When EuCo2Os2B4 (space group P-4) is calculated with DFT (PBE), the formation energy is -0.38 eV per atom.
When ScCrF5 (space group P-1) is calculated with r2SCAN+U+rVV10 (remark: the magnetic order is undecided), the magnetic moment is 0.00 μB per atom.
We ran r2SCAN meta-GGA on orthorhombic CrFeP (space group Pnma) and found that its formation energy is -0.51 eV per atom.
When CoPSe (space group Pmn21) is calculated with r2SCAN+rVV10, the formation energy is -0.48 eV per atom.
We ran r2SCAN+rVV10 on monoclinic CrP2Rb2 (space group C2/m) and found that its density is 3.25 g/cm³, its energy above competing phases is 25 meV/atom and its cohesive energy is 2.97 eV/atom.
We ran r2SCAN+U+rVV10 on monoclinic Cl3Cr2Cs2F3 (space group Cc) and found that its formation energy is -2.28 eV per atom.
We ran r2SCAN meta-GGA on cubic AsCo3Fe4 (space group Im-3m) and found that its magnetic moment is 2.09 μB per atom.
When tetragonal Ag2SmSn2 (space group I4/mmm) is calculated with r2SCAN meta-GGA, the volume is 23.8 Å³ per atom.
We ran r2SCAN+U on rhombohedral Fe3LiO6 (space group R3) and found that its volume is 9.7 Å³ per atom.
We ran DFT (PBE) on tetragonal BCeNNi (space group P4/nmm) and found that its magnetic moment is 0.00 μB per atom.
We ran r2SCAN meta-GGA on tetragonal CrFeKP2 (space group P4/nmm) and found that its formation energy is -0.51 eV per atom.
When AgCoF5 (space group C2/c) is calculated with r2SCAN+U, the largest atomic moment is 3.05 μB, the magnetisation is 0.00 T and the lead of parallel spins over the best other order is -26 meV per magnetic atom.
When MgAg2Sn2 (space group P-3m1) is calculated with r2SCAN meta-GGA, the magnetic moment is 0.00 μB per atom.
We ran r2SCAN+U on orthorhombic CrF6Ti (space group Imma) and found that its theoretical least direct gap is 1.27 eV.
We ran r2SCAN+U on MnFeO3 (space group Cc) and found that its largest altermagnetic splitting is 0.23 eV, its mean altermagnetic splitting is 0.063 eV and its lead of the best altermagnetic order over the best other is 7.0 meV per magnetic atom.
When orthorhombic NiO3Rb2 (space group Cmcm) is calculated with r2SCAN+rVV10, the density is 4.79 g/cm³ and the cohesive energy is 3.78 eV/atom.
We ran r2SCAN meta-GGA on CaMgF4 (space group C2/c) and found that its bulk modulus is 85 GPa.
When K3CrO4 (space group I-42m) is calculated with r2SCAN+U, the density is 2.66 g/cm³ and the energy above competing phases is 61 meV/atom.
When tetragonal BeGa2S4 (space group P-42m) is calculated with HSEsol, the volume is 18.5 Å³ per atom.
When NiFe2WN4 (space group I-42m) is calculated with r2SCAN meta-GGA, the volume is 11.2 Å³ per atom.
When KZnAs (space group P-6m2) is calculated with r2SCAN meta-GGA, the volume is 26.4 Å³ per atom. Experimentally, KZnAs (P63/mmc) has a volume of 26.43 Å³/atom (diffraction).
When rhombohedral BiBrMnSe2 (space group R3m) is calculated with r2SCAN+rVV10, the theoretical band gap is 1.62 eV.
We ran r2SCAN+U fit to orders on rutile NiF2 (space group P42/mnm) and found that its magnon bandwidth by the fit to orders is 19 meV, its Curie-Weiss temperature by the fit to orders is -82 K, its magnon speed by the fit to orders is 6.5 km/s and its mean-field Néel temperature by the fit to orders is 71 K. Experimentally, NiF2 (P42/mnm) has a Curie-Weiss temperature of -115.6 K (rutile, magnetic susceptibility).
When RbFeF4 (space group P4/mmm) is calculated with r2SCAN+U, the largest atomic moment is 4.03 μB, the magnetisation is 0.00 T and the lead of parallel spins over the best other order is -116 meV per magnetic atom.